Simulation summary

Ga4 Se3 Te1 [P3m1, trigonal], under uniaxial strain of -2.4% in the [11-20] direction by SevenNet-l3i5+D3(BJ) (machine-learned potential) (remark: without LO-TO splitting) => top optical phonon 277 cm⁻¹
Bi2 Mg2 Sr1 [P-3m1, trigonal], under uniaxial strain of -2.4% in the [11-20] direction by DFT (PBEsol) => energy relative to the unstrained cell 3.423 meV/atom, uniaxial stress, positive in tension -1.396 GPa
AlB5Sb6 [Pm] by rev-vdW-DF2 (remark: doubtful: the gap is so narrow that the bands may be crossed or inverted) => computed band gap 0.03 eV
Ni [Fd-3m], at 4.5 GPa by DFT-LDA => net moment 0.35 μB per atom [experiment: Ni (Fm-3m) at ambient pressure: saturation moment per atom = 0.606 μB (extrapolated to 0 K)]
Ga1 In5 N6 [P3m1, trigonal] by DFT (PBE) => lattice constant a 3.524 Å, lattice constant c 17.16 Å, density 6.548 g/cm³, mean distance to the nearest neighbour 2.126 Å
Al3 Cu3 Pt2 [P-6m2, hexagonal] by DFT (PBE) => density 9.115 g/cm³, mean distance to the nearest neighbour 2.495 Å, lattice constant a 4.233 Å, lattice constant c 7.771 Å, mean distance from the Pt site to its 11 nearest neighbours 2.648 Å
Al1 Ga1 N3 Sc1 [Imm2, orthorhombic] by MACE-MPA-0 (machine-learned potential) => lowest optical phonon at the zone centre (negative if imaginary) 38.05 cm⁻¹
Ti2ZrO6 [Immm] by DFT (PBEsol) (remark: doubtful) => mean electron mass 1.21 electron masses
dolomite-type SrB2SnO6, +1% (0001) biaxial strain by DFT (PBE) => lowest optical phonon at the zone centre (negative if imaginary) 114.8 cm⁻¹, mean electronic relative permittivity 3.224, long-wavelength refractive index (mean over directions) 1.796, birefringence (extraordinary less ordinary index) -0.164
K2CdSe2O6 [R-3m] by DFT (PBEsol) => lowest optical phonon at the zone centre (negative if imaginary) -47.11 cm⁻¹, mean electronic relative permittivity 3.249, long-wavelength refractive index (mean over directions) 1.803, birefringence (extraordinary less ordinary index) -0.212
C1 Nb1 P1 V1 [P-6m2, hexagonal], -0.8% (10-10) biaxial strain by DFT (PBEsol) => lattice constant c 11.06 Å, density 6.489 g/cm³, mean distance to the nearest neighbour 2.197 Å, shortest distance from C to its first shell of neighbours 2.067 Å, longest distance from C to its first shell of neighbours 2.198 Å, strain normal to the (10-10) plane 0.643 %
Ge1 Mo1 Si1 [I4mm, tetragonal] by MACE-MPA-0 (machine-learned potential) => bulk modulus 189 GPa
Bi1 O6 Sc3 [R3, rhombohedral] by MACE-MPA-0 (machine-learned potential) => elastic constant C44 64.22 GPa
Ge1 Si2 Sn1 [P-4m2, tetragonal], +2.4% (001) biaxial strain by LAK (remark: without LO-TO splitting) => top optical phonon 370 cm⁻¹
Co3 La2 [Cmce, orthorhombic], -2% (001) biaxial strain by PET-OMat-S (machine-learned potential) => volume 18.8 Å³ per atom [experiment: unstrained Co3 La2 (Cmce): volume = 19.59 Å³/atom (diffraction)]
Al1 Ga1 O6 Sc2 [Cm, monoclinic], at a pressure of 4 GPa by DFT (PBEsol) => mean electron mass 0.59 electron masses
Ga1 Hf2 Nb1 O8 [I-4, tetragonal] by DFT (PBEsol) => energy of formation -2.97 eV per atom
Pd2 Si1 [Pnnm, orthorhombic], at a pressure of 15 GPa by WC => density of states within about 0.4 eV of the Fermi level 0.322 states/eV per atom
hexagonal Na3P by PET-OMat-S (machine-learned potential) => volume 23.6 Å³ per atom [experiment: volume = 23.32 Å³/atom (165 K, diffraction)]
cubic SrSnO3 [Pm-3m, cubic] by rigid-ion Morse (force field) => shear modulus (Hill average) 92.97 GPa, Young's modulus (Hill average) 232.5 GPa, elastic constant C11 288.4 GPa, elastic constant C12 88.64 GPa, elastic constant C44 88.63 GPa, Poisson's ratio (Hill average) 0.250
N1 Sn3 Tl1 [Pm-3m, cubic] by HSE06 hybrid DFT => computed band gap 0.00 eV
Ge3 N8 Si3 [Pm, monoclinic] by HSE06@PBE => computed band gap 4.80 eV
Cl4 F2 Zr3, atomically thin sheet, +1.5% in-plane uniaxial strain perpendicular to the shortest lattice vector by HSE06@PBE => ionization potential 4.15 eV
Ag3 Pd3 Sn2 [Pmm2, orthorhombic] by DFT (PBEsol) => volume 16.7 Å³ per atom